DFT results

Crystal	Symmetry	System	Theory	Remark	Result	experiment
Li3Tl	Fm-3m, no. 225	1.5 GPa	SOGGA	-	mean atomic volume 17 Å³/atom	Li3Tl (Fm-3m) at ambient pressure: volume 18.55 Å³/atom (diffraction)
Ti3Au	I4/mmm, no. 139	-	TPSS	-	mean atomic volume 16 Å³/atom	Ti3Au (Pm-3m): volume 17.83 Å³/atom (diffraction)
TlInSeBr6	I-4, no. 82	-	r²SCAN	doubtful: the cell and its end members may not have kept one structure	alloy formation enthalpy from the I4/m parent compounds Tl2SeBr6 and In2SeBr6 0.031 meV/atom	-
ZnZrRuRh	F-43m	-	WC	-	N(E) within ~0.2 eV of EF 0.719 states/eV per atom; Fermi velocity averaged over the Fermi surface 3.999 10⁵ m/s	-
LuInN2	I41/amd, no. 141	-	GGA-PBEsol	doubtful	directionally averaged hole effective mass (harmonic mean) 0.400 m₀	-
CsRbCa2Bi2	P4mm	-	r²SCAN	-	theoretical Eg 1.4 eV	-
Zr4PdAg	Cmmm, no. 65	-	MACE-MPA-0 (machine-learned potential)	-	bulk modulus B 117 GPa	-
NbNi2	Cmcm, no. 63	+1.6% (001) biaxial strain	SevenNet-0 (machine-learned potential)	without LO-TO splitting	maximum zone-center phonon frequency (no LO-TO splitting) 239 cm⁻¹	-